Computed values

## TaW2Mo2C5 [P-6m2]
PET-OMat-S (machine-learned potential) results
V/N: 10.7 A^3/atom

## Li5NCl2 [R-3m], at 12 GPa
PET-MAD-S 1.6+D3(BJ) (machine-learned potential) results
V/N: 10.7 A^3/atom

## CuNbO3 [R-3c], -3.6% uniaxial strain along [1-100]
PET-OMat-S (machine-learned potential) results
V/N: 11.3 A^3/atom
measured: unstrained CuNbO3 (C2/m): volume 13.54 Å³/atom (diffraction)

## RuPd2NiGe2 [P-4m2]
PET-MAD-S 1.6 (machine-learned potential) results
V/N: 14.4 A^3/atom

## MnZn5O6 [Cm]
r2SCAN results
remark: not the ground state
V/N: 12.0 A^3/atom

## CoRuSi2 [P4/mmm]
PET-OMat-S (machine-learned potential) results
V/N: 11.8 A^3/atom

## beta-Cu2HgI4 [I-42m], -2.4% biaxial strain in the (100) plane
MACE-MPA-0 (machine-learned potential) results
V/N: 34.6 A^3/atom
measured: unstrained Cu2HgI4 (I-42m): volume 32.45 Å³/atom (diffraction)

## TiSnPt2S8 [C2/m]
GFN1-xTB (tight binding) results
remark: doubtful: it relaxed to a cell whose proportions differ from the given one's by over 8%
V/N: 19.0 A^3/atom